Simulation summary

* fluorite-type PbO2, at 3 GPa: PET-OMAD-S (machine-learned potential) average volume per atom 12.5 Å³ per atom; vs observed: PbO2 (P42/mnm) at ambient pressure: volume = 13.87 Å³/atom (diffraction)
* CuLaF4 (P4/mmm, tetragonal): PBEsol+U+D3(BJ) average volume per atom 14.0 Å³ per atom
* RhCo4 (I4/m, tetragonal): PBEsol average volume per atom 11.2 Å³ per atom
* BiCa2PO6 (Cmc21, orthorhombic): MACE-MPA-0 (machine-learned potential) average volume per atom 14.7 Å³ per atom
* CeIrAl4Ga2 (P4/mmm), at 1.5 GPa: PBEsol average volume per atom 17.8 Å³ per atom
* Mo2Ta2CN3 (P3m1, trigonal): r²SCAN average volume per atom 10.6 Å³ per atom
* MoY3O6 (R-3, rhombohedral): r²SCAN (remark: doubtful: a missing or small moment may come from starting with too little spin, or none) average volume per atom 13.2 Å³ per atom
* Ga4Al2PSb5 (P3m1), +0.75% uniaxial strain along [1-100]: PBEsol average volume per atom 27.3 Å³ per atom
* L12 Ru3Nb, -1.2% uniaxial strain along [110]: PET-OMat-S (machine-learned potential) average volume per atom 14.8 Å³ per atom
* Mn6NiBi2 (P-62m): MACE-MPA-0 (machine-learned potential) (remark: doubtful: it relaxed to a cell whose proportions differ from the given one's by over 8%) average volume per atom 17.0 Å³ per atom
* Re2Y2CSi2 (C2/m, monoclinic): PBEsol average volume per atom 16.7 Å³ per atom
* Ga2Co3Ge (Cmmm, orthorhombic), spins alternating (001) planes: PBEsol average volume per atom 11.6 Å³ per atom